Computed values

[PBEsol+DMFT at 600 K with a fixed double counting, paramagnetic] Ti2Mn3Ga (#194), double counting: fixed, bands: pbesol, kelvin: 600: gap in the paramagnetic DMFT spectral function = 0.0 eV, DMFT mass renormalization = 2.25, DMFT Sommerfeld coefficient per mole of formula units = 28.9 mJ/(mol K²), largest dynamically screened local magnetic moment along a single axis in the paramagnetic phase (DMFT) = 1.14 μ_B, maximum instantaneous local moment along a single axis (DMFT) = 2.39 μ_B
[r²SCAN+DMFT at 600 K with a fixed double counting, paramagnetic] La2Fe3RhGe4 (#115), double counting: fixed, bands: r2scan, kelvin: 600: gap in the paramagnetic DMFT spectral function = 0.0 eV, largest dynamically screened local magnetic moment along a single axis in the paramagnetic phase (DMFT) = 1.13 μ_B, maximum instantaneous local moment along a single axis (DMFT) = 2.09 μ_B
[PBEsol+DMFT at 600 K with J = 0.35 eV, paramagnetic] CrTa17N9 (Cm), j: 0.35, double counting: following, bands: pbesol, kelvin: 600: gap in the paramagnetic DMFT spectral function = 0.0 eV, DMFT mass renormalization = 1.08, DMFT Sommerfeld coefficient per mole of formula units = 32.1 mJ/(mol K²), largest dynamically screened local magnetic moment along a single axis in the paramagnetic phase (DMFT) = 0.40 μ_B, maximum instantaneous local moment along a single axis (DMFT) = 1.82 μ_B
[PBEsol+DMFT at 600 K with a fixed double counting, paramagnetic] La2Ni (#12): gap in the paramagnetic DMFT spectral function = 0.0 eV, DMFT mass renormalization = 1.10, DMFT Sommerfeld coefficient per mole of formula units = 8.9 mJ/(mol K²), maximum instantaneous local moment along a single axis (DMFT) = 1.02 μ_B, largest dynamically screened local magnetic moment along a single axis in the paramagnetic phase (DMFT) = 0.00 μ_B
[r²SCAN+DMFT at 600 K with a fixed double counting, paramagnetic] VCrCo2Si2 (#189): gap in the paramagnetic DMFT spectral function = 0.0 eV
[PBEsol+DMFT at 600 K with a fixed double counting, paramagnetic] Pd2CoSi (#62), double counting: fixed, bands: pbesol, kelvin: 600: gap in the paramagnetic DMFT spectral function = 0.0 eV, DMFT mass renormalization = 3.12, DMFT Sommerfeld coefficient per mole of formula units = 30.7 mJ/(mol K²), largest dynamically screened local magnetic moment along a single axis in the paramagnetic phase (DMFT) = 1.06 μ_B, maximum instantaneous local moment along a single axis (DMFT) = 1.63 μ_B
[r²SCAN+DMFT at 600 K with a fixed double counting, paramagnetic] SrCo5P3 (Cmcm), double counting: fixed, bands: r2scan, kelvin: 600: gap in the paramagnetic DMFT spectral function = 0.0 eV, DMFT mass renormalization = 1.47, DMFT Sommerfeld coefficient per mole of formula units = 33.8 mJ/(mol K²), largest dynamically screened local magnetic moment along a single axis in the paramagnetic phase (DMFT) = 0.25 μ_B, maximum instantaneous local moment along a single axis (DMFT) = 1.38 μ_B
[PBEsol+DMFT at 600 K with a fixed double counting, paramagnetic] Fe2PdAl3 (Pmmm), double counting: fixed, bands: pbesol, kelvin: 600: gap in the paramagnetic DMFT spectral function = 0.0 eV, DMFT mass renormalization = 2.05, DMFT Sommerfeld coefficient per mole of formula units = 27.3 mJ/(mol K²), largest dynamically screened local magnetic moment along a single axis in the paramagnetic phase (DMFT) = 0.80 μ_B, maximum instantaneous local moment along a single axis (DMFT) = 1.83 μ_B
[PBEsol+DMFT at 600 K with a fixed double counting, paramagnetic] CuFe2S4 (#160), double counting: fixed, kelvin: 600: gap in the paramagnetic DMFT spectral function = 0.0 eV, DMFT mass renormalization = 2.00, DMFT Sommerfeld coefficient per mole of formula units = 38.6 mJ/(mol K²), largest dynamically screened local magnetic moment along a single axis in the paramagnetic phase (DMFT) = 1.00 μ_B, maximum instantaneous local moment along a single axis (DMFT) = 1.86 μ_B
[r²SCAN+DMFT at 600 K with a fixed double counting, paramagnetic] VCo3Be2 (Cmcm), double counting: fixed, bands: r2scan, kelvin: 600: gap in the paramagnetic DMFT spectral function = 0.0 eV, DMFT mass renormalization = 1.30, DMFT Sommerfeld coefficient per mole of formula units = 3.2 mJ/(mol K²), largest dynamically screened local magnetic moment along a single axis in the paramagnetic phase (DMFT) = 0.08 μ_B, maximum instantaneous local moment along a single axis (DMFT) = 1.76 μ_B
[PBEsol+DMFT at 600 K with a fixed double counting, paramagnetic] FeB2 (Pmmn), double counting: fixed, bands: pbesol, kelvin: 600: gap in the paramagnetic DMFT spectral function = 0.0 eV, DMFT mass renormalization = 1.29, DMFT Sommerfeld coefficient per mole of formula units = 2.7 mJ/(mol K²), largest dynamically screened local magnetic moment along a single axis in the paramagnetic phase (DMFT) = 0.15 μ_B, maximum instantaneous local moment along a single axis (DMFT) = 1.69 μ_B
[PBEsol+DMFT at 600 K with J = 0.68 eV and a fixed double counting, paramagnetic] MnFe3B3 (#62), j: 0.68, double counting: fixed, bands: pbesol, kelvin: 600: gap in the paramagnetic DMFT spectral function = 0.0 eV, largest dynamically screened local magnetic moment along a single axis in the paramagnetic phase (DMFT) = 1.66 μ_B, maximum instantaneous local moment along a single axis (DMFT) = 2.44 μ_B
[r²SCAN+DMFT at 600 K with a fixed double counting, paramagnetic] Co12Rh3Pt (#44), double counting: fixed, kelvin: 600: gap in the paramagnetic DMFT spectral function = 0.0 eV, largest dynamically screened local magnetic moment along a single axis in the paramagnetic phase (DMFT) = 0.71 μ_B
[r²SCAN+DMFT at 600 K with a fixed double counting, paramagnetic] Fe5SiB2 (#140), double counting: fixed, bands: r2scan, kelvin: 600: gap in the paramagnetic DMFT spectral function = 0.0 eV, largest dynamically screened local magnetic moment along a single axis in the paramagnetic phase (DMFT) = 0.76 μ_B, maximum instantaneous local moment along a single axis (DMFT) = 1.86 μ_B [observed: Fe5SiB2 (I4/mcm): band gap = 0 eV (metallic, no gap)]
[r²SCAN+DMFT at 600 K with a fixed double counting, paramagnetic] CuNb2Te4 (#6): gap in the paramagnetic DMFT spectral function = 0.0 eV, DMFT mass renormalization = 1.10, DMFT Sommerfeld coefficient per mole of formula units = 9.0 mJ/(mol K²), maximum instantaneous local moment along a single axis (DMFT) = 1.73 μ_B, largest dynamically screened local magnetic moment along a single axis in the paramagnetic phase (DMFT) = 0.16 μ_B
[r²SCAN+DMFT at 600 K with a fixed double counting, paramagnetic] Co2Pd2Zn3 (#139), double counting: fixed, bands: r2scan, kelvin: 600: gap in the paramagnetic DMFT spectral function = 0.0 eV, largest dynamically screened local magnetic moment along a single axis in the paramagnetic phase (DMFT) = 0.71 μ_B, maximum instantaneous local moment along a single axis (DMFT) = 1.49 μ_B